formula	space group	case	functional	result	expt.
rhombohedral CoIn2NiSn2	R3m	+1.6% (11-20) biaxial strain	r²SCAN	length of lattice vector a 4.387 Å; lattice parameter c 21.68 Å; ρ 8.189 g cm⁻³; average nearest-neighbor distance 2.662 Å; shortest bond length from Ni to its first coordination sphere 2.670 Å; longest Ni–neighbour distance in the first coordination sphere 2.733 Å	-
triclinic CoH4K2O10S2	P-1	-	PBEsol	length of lattice vector a 5.323 Å; unit-cell edge length b 6.463 Å; lattice parameter c 7.340 Å; ρ 2.772 g cm⁻³; average nearest-neighbor distance 1.496 Å	-
tetragonal Co3Cu3Fe2	P-4m2	-	PBEsol	length of lattice vector a 3.556 Å; lattice parameter c 6.930 Å; ρ 9.078 g cm⁻³; average nearest-neighbor distance 2.468 Å; shortest bond length from Fe to its first coordination sphere 2.452 Å; longest Fe–neighbour distance in the first coordination sphere 2.515 Å	-
pentaerythritol (C5H12O4)	-	-	r2SCAN+rVV10	length of lattice vector a 6.019 Å; ρ 1.504 g cm⁻³; average nearest-neighbor distance 1.072 Å	a = 6.087, c = 8.496 Å (15 K, diffraction)
rhombohedral Co2Ni3Pt2	R-3m	-	PBEsol	length of lattice vector a 2.602 Å; lattice parameter c 43.26 Å; ρ 13.44 g cm⁻³; average nearest-neighbor distance 2.486 Å; shortest bond length from Pt to its first coordination sphere 2.602 Å; longest Pt–neighbour distance in the first coordination sphere 2.639 Å	-
rhombohedral K2P2Rb2Zn	R-3m	-	HSE06	length of lattice vector a 5.846 Å; lattice parameter c 26.08 Å; ρ 2.430 g cm⁻³; average nearest-neighbor distance 2.862 Å; shortest bond length from Zn to its first coordination sphere 2.216 Å; longest Zn–neighbour distance in the first coordination sphere 2.216 Å	-
monoclinic ClK2N2	C2/m	uniaxial strain ε = +1.5% along [100]	r²SCAN	length of lattice vector a 7.599 Å; unit-cell edge length b 4.202 Å; lattice parameter c 7.977 Å; ρ 1.999 g cm⁻³; average nearest-neighbor distance 2.190 Å; shortest bond length from K to its first coordination sphere 2.753 Å	-
orthorhombic CoCu3Pt2	Pmmm	+0.5% (001) biaxial strain	PBEsol	length of lattice vector a 2.690 Å; unit-cell edge length b 3.580 Å; lattice parameter c 7.876 Å; ρ 14.01 g cm⁻³; average nearest-neighbor distance 2.552 Å; shortest bond length from Cu to its first coordination sphere 2.482 Å	-
orthorhombic BaO6PbTi2	Amm2	at a pressure of 20 GPa	PBEsol	length of lattice vector a 7.657 Å; unit-cell edge length b 5.421 Å; lattice parameter c 5.421 Å; ρ 7.916 g cm⁻³; average nearest-neighbor distance 2.069 Å; shortest bond length from Ti to its first coordination sphere 1.895 Å	-
monoclinic copper germanium sulfide (Cu2GeS3)	Cm	-	PBEsol	length of lattice vector a 6.509 Å; unit-cell edge length b 11.13 Å; lattice parameter c 6.392 Å; ρ 4.510 g cm⁻³; average nearest-neighbor distance 2.238 Å; interaxial angle β in the conventional cell 109.8 °	Cu2GeS3 (α, tetragonal): density 4.46 g/cm³ (experimental)
rocksalt mercury telluride	Fm-3m	at a pressure of 1 GPa	r²SCAN	length of lattice vector a 6.061 Å; ρ 9.792 g cm⁻³; average nearest-neighbor distance 3.030 Å; shortest bond length from Hg to its first coordination sphere 3.030 Å; longest Hg–neighbour distance in the first coordination sphere 3.030 Å; dilatation ΔV/V -1.790 %	HgTe (coloradoite, F-43m) at ambient pressure: density 8.07 g/cm³ (natural mineral, specific gravity)
orthorhombic NbNi5RuW	Pmm2	-3% (001) biaxial strain	r²SCAN	length of lattice vector a 3.525 Å; unit-cell edge length b 3.638 Å; lattice parameter c 7.501 Å; ρ 11.59 g cm⁻³; average nearest-neighbor distance 2.528 Å; shortest bond length from Ni to its first coordination sphere 2.512 Å	-
Ca3YTe4	Cmmm	-	PBEsol	length of lattice vector a 8.828 Å; unit-cell edge length b 12.45 Å; lattice parameter c 4.381 Å; ρ 4.963 g cm⁻³; average nearest-neighbor distance 3.095 Å	-
cubic PdRuSc2	Fm-3m	-	r²SCAN	length of lattice vector a 6.476 Å; ρ 7.273 g cm⁻³; average nearest-neighbor distance 2.804 Å	-
monoclinic Al3Ga3S6Se2Te	Cm	+2% (001) biaxial strain	HSE06	length of lattice vector a 13.18 Å; unit-cell edge length b 11.37 Å; lattice parameter c 5.390 Å; ρ 3.481 g cm⁻³; average nearest-neighbor distance 2.328 Å; shortest bond length from Te to its first coordination sphere 2.522 Å	-
tetragonal Cu2LaO4	I4_1/a	-	r²SCAN	length of lattice vector a 5.875 Å; lattice parameter c 9.753 Å; ρ 6.511 g cm⁻³; average nearest-neighbor distance 1.978 Å	-